CdZn₃Te₄ [P3m1], +2.4% biaxial strain in the (0001) plane | PBEsol | atomic volume 30.5 Å³ per atom
Ag [Fm-3m] | PBE+D2 | atomic volume 17.6 Å³ per atom; vs measured: volume 16.87 Å³/atom (diffraction)
In₂AlP₂As [Imm2] | MACE-MPA-0 (machine-learned potential) | atomic volume 25.4 Å³ per atom
zirconium diselenide [P-3m1] | vdW-DF2 | atomic volume 28.8 Å³ per atom